Calculated properties

Nb2CSb MAX phase in P6_3/mmc, No. 194 by r2SCAN → mean atomic volume 16.0 Å³ per atom
cubic La7Hf in Fm-3m, No. 225 by r2SCAN → mean atomic volume 34.3 Å³ per atom
tetragonal FeRh3 in I4/mmm, No. 139 by r2SCAN → mean atomic volume 13.5 Å³ per atom
CeCu2NpO2Se2 in P4mm by r2SCAN → mean atomic volume 17.4 Å³ per atom
hexagonal AgBi in P6_3/mmc, No. 194 by r²SCAN+rVV10 → mean atomic volume 25.1 Å³ per atom
cubic Pb4P6N12S in I-43m, No. 217 by r2SCAN → mean atomic volume 15.2 Å³ per atom
rhombohedral LaNi2Ir in R3m, No. 160 by r2SCAN → mean atomic volume 18.9 Å³ per atom
Cs2CuSbCl6 in Fm-3m by r²SCAN+rVV10 → mean atomic volume 27.4 Å³ per atom
hexagonal ordered Hf0.5Zr0.5Pt3 in P6_3/mmc, No. 194 by r2SCAN → mean atomic volume 16.2 Å³ per atom
cubic La4Ir6O19 in I23, No. 197 by r2SCAN → mean atomic volume 12.8 Å³ per atom
tetragonal VPt9Ga2 in P4/mmm, No. 123 by r2SCAN → mean atomic volume 14.9 Å³ per atom
orthorhombic NiCu3Au2 in Cmmm, No. 65 by r2SCAN → mean atomic volume 13.3 Å³ per atom
cubic Zr2Mo in Fd-3m, No. 227 by r2SCAN → mean atomic volume 20.6 Å³ per atom
LaZrCu10 in Pmmm by r2SCAN → mean atomic volume 14.6 Å³ per atom
monoclinic SrMnP2O7 (strontium manganese pyrophosphate) in P2_1/c, No. 14 by r²SCAN+U → mean atomic volume 13.2 Å³ per atom
Ta2VB4 in Immm by r2SCAN → mean atomic volume 9.8 Å³ per atom
monoclinic Sr2ZnMoO6 in C2/m, No. 12 by r2SCAN → mean atomic volume 12.4 Å³ per atom; vs observed: Sr2ZnMoO6 (I4/m): volume = 12.46 Å³/atom (diffraction)
orthorhombic YCu4Ge2 in Cmmm, No. 65 by r2SCAN → mean atomic volume 15.3 Å³ per atom
triclinic NiCr3(PO4)6 in P1, No. 1 by r²SCAN+U → mean atomic volume 12.1 Å³ per atom
cubic K2NpTaO6 in Fm-3m, No. 225 by r2SCAN → mean atomic volume 14.2 Å³ per atom
monoclinic Pd2Ag3Au6 in C2/m, No. 12 by r2SCAN → mean atomic volume 16.9 Å³ per atom
triclinic Ti2Ta4W in P-1, No. 2 by r2SCAN → mean atomic volume 17.4 Å³ per atom
orthorhombic HoIrGe in Pnma, No. 62 by r2SCAN → mean atomic volume 18.4 Å³ per atom
KMgNiAtO6 in P312 by r²SCAN+U → mean atomic volume 15.9 Å³ per atom